Calculated properties

wurtzite InN (P63mc) by PBEsol -> volume per atom 15.5 A^3/atom; vs observed: volume 15.39 Å³/atom (diffraction)
AsOsP (Pmn2₁, #31), under an applied pressure of 2 GPa by PBEsol -> volume per atom 15.5 A^3/atom
ordered Hf₀.₇₅Ti₀.₂₅S₂, sheet, -1% equibiaxial in-plane strain by PBEsol (remark: without LO-TO splitting) -> ω_max(Γ) 353 cm⁻¹
BiSSbTe₂ (R3m, #160) by LDA (VWN) -> electron band mass 0.23 m_e
Na2MgHg (P63/mmc) by PET-MAD-S 1.6 (machine-learned potential) -> single-crystal elastic constant C44 8.66 GPa
kesterite Cu₂S₄SnZn, [001] axis strained uniaxially by +1% by PBE -> volume per atom 20.7 A^3/atom; vs observed: unstrained Cu2S4SnZn (I-4): volume 20.02 Å³/atom (293 K, diffraction)
O₂Ti (P4₂/nmc, #137), under an applied pressure of 4 GPa by GFN1-xTB (tight binding) (remark: doubtful: it relaxed to a cell whose proportions differ from the given one's by over 8%) -> electron band mass 2.78 m_e; vs observed: O2Ti (anatase, I41/amd) at ambient pressure: electron mass 1 m_e (single crystal)
Al₃IrMn₃Sn (P-6m2, #187), -2.4% biaxial strain parallel to (0001), zero out-of-plane strain by LDA -> maximum spin magnetic moment on a single atom 1.655 Bohr magnetons
CdZrO3 (R3c) by SevenNet-0+D3(BJ) (machine-learned potential) -> frequency of the lowest Γ-point optical mode (negative values denote imaginary frequencies) 87.03 cm⁻¹
H₂Sr (Pnma, #62), constrained to the BaH₂ lattice by PBEsol (remark: without LO-TO splitting) -> ω_max(Γ) 872 cm⁻¹
MgP₂S₆Ti (C2, #5), constrained to the MgP₂TiSe₆ lattice by PBE+D3(BJ) (remark: doubtful: the gap is so narrow that the bands may be crossed or inverted) -> theoretical band gap Eg 0.07 eV
MoN₂V (P-3m1, #164) by r2SCAN -> unit cell dimension a 2.805 angstrom, unit-cell parameter c 5.469 angstrom, theoretical density 7.795 g cm⁻³, mean nearest-neighbour (NN) spacing 2.091 angstrom
GaSc4Al2N7 (I4mm), +0.75% biaxial strain in the (110) plane by PET-MAD-S 1.6+D3(BJ) (machine-learned potential) -> volume per atom 10.2 A^3/atom
Hf₂O₉Sr₃Zr (P4/mmm, #123) by SCAN (remark: doubtful: it includes the strain energy of another functional's geometry) -> heat of formation -3.70 eV atom⁻¹
ordered IrSi₀.₂₅Ge₀.₇₅ (Cm, #8) by MACE-MPA-0 (machine-learned potential) -> VRH shear modulus G 72.39 GPa, E_VRH 190.0 GPa
HfPtSi (Pnma, #62) by SevenNet-l3i5 (machine-learned potential) -> volume per atom 16.3 A^3/atom; vs observed: volume 15.91 Å³/atom (diffraction)
ordered Hf₀.₅Ti₀.₅Si (P2₁/m, #11), +0.8% isotropic strain within the (001) plane by PBEsol -> electronic DOS in a window of about ±0.2 eV centered on the Fermi energy 0.273 states/eV per atom, E(ε) − E(0) 1.691 meV atom⁻¹, mean in-plane stress (negative in compression) 2.279 GPa
VWCrN3 (P3m1) by MACE-MPA-0 (machine-learned potential) -> volume per atom 9.0 A^3/atom
O₆Pb₂SnTi (P4mm, #99), [110] axis strained uniaxially by +2.4% by r2SCAN -> harmonic average of the effective mass of holes over crystal directions 0.644 m_e
S₅Ta₂ (I4/mmm, #139) by PBEsol -> heat of formation -0.54 eV atom⁻¹
CSi₃ (R-3m, #166) by LDA -> theoretical density 2.742 g cm⁻³, mean nearest-neighbour (NN) spacing 1.895 angstrom, unit cell dimension a 6.956 angstrom, unit-cell parameter c 8.347 angstrom, average of the 4 shortest interatomic distances from the C site 1.895 angstrom
IK (P6₃/mmc, #194), under an applied pressure of 1 GPa by PBE -> static dielectric constant ε0 5.2; vs observed: IK (phase not stated) at ambient pressure: static permittivity 5.1 (long-wave electrical value)
CuSnO2, sheet, +1.6% uniaxial strain in its plane, at right angles to a shortest lattice vector by PBEsol -> mean nearest-neighbour (NN) spacing 2.002 angstrom, thickness excluding van der Waals radii 1.509 angstrom, shortest bond length from Cu to its first coordination sphere 1.915 angstrom, maximum first-shell Cu–neighbour separation r_max 1.951 angstrom, in-plane lateral strain -0.715 %
NbO₄V (Cmmm, #65) by PBEsol -> electronic DOS in a window of about ±0.2 eV centered on the Fermi energy 0.564 states/eV per atom, spin polarization near EF 82.55 %, maximum spin magnetic moment on a single atom 1.482 Bohr magnetons
Gd4Pd4Ga2Si (C2/c) by PBE+U -> unit cell dimension a 21.54 angstrom, length of lattice vector b 5.627 angstrom, unit-cell parameter c 7.920 angstrom, angle between the a and c axes of the conventional cell 108.6 °
MgLa2TiO6 (P21/c), at 3 GPa by PBE -> electron band mass 2.17 m_e
InAlAsSb (R3m), on the lattice of InGaAsSb by PBEsol (remark: doubtful) -> electronic DOS in a window of about ±0.2 eV centered on the Fermi energy 0.041 states/eV per atom
Al₃GaIn₂N₆ (Cm, #8), -1.2% isotropic strain within the (001) plane by PBE+D4 (remark: doubtful) -> harmonic average of the effective mass of holes over crystal directions 1.096 m_e
AlGaNP (Pmm2, #25) by PBEsol -> electronic density of states at the Fermi level N(EF) 0.041 states/eV per atom
SnSrTi2O6 (P4/mmm) by MACE-MPA-0 (machine-learned potential) -> single-crystal elastic constant C44 85.92 GPa, isotropic Poisson ratio (VRH) 0.281, isotropic aggregate VP 7.486 km/s, transverse acoustic velocity vT in polycrystalline form 4.130 km/s, elastic Debye temperature θD 594.0 K
Ge₂HfN₈Si₃ (C2, #5) by PBEsol -> frequency of the lowest Γ-point optical mode (negative values denote imaginary frequencies) 106.8 cm⁻¹, average high-frequency dielectric constant 5.828, n∞ (orientational average) 2.414
double perovskite Ba₂NbO₆Y, +2% isotropic strain within the (111) plane by PBEsol -> unit cell dimension a 8.473 angstrom, theoretical density 6.037 g cm⁻³, mean nearest-neighbour (NN) spacing 2.206 angstrom, shortest bond length from Ba to its first coordination sphere 2.915 angstrom, maximum first-shell Ba–neighbour separation r_max 3.034 angstrom, relative change in the (111) interplanar spacing -1.650 %; vs observed: unstrained Ba2NbO6Y (Fm-3m): a = 8.436 Å, density 6.11 g/cm³